Calculated properties

Crystal; Space group; Case; Functional; Remark; ω_max(Γ) [cm^-1]; lab value
beryllium telluride; F-43m, #216; [110], [001] shear strain component = +4.5%; PBEsol; without LO-TO splitting; 482; BeTe (F-43m): highest zone-centre phonon = 461 cm⁻¹ (film, Raman scattering)